Computed values

Cu2 Ga1 O4 Sc1 (space group P3̄m1) was studied in WC, where its calculated minimum direct energy gap equals 1.498 eV.
ordered AgIn₀.₅Ga₀.₅Te₂ (space group I4̄) (pressure: 4 GPa) was studied in DFT-HSE06, where its calculated minimum direct energy gap equals 1.338 eV. Experiment gives AgIn0.5Ga0.5Te2 (alloy, I-42d) a band gap of 1.14 eV (film, optical absorption).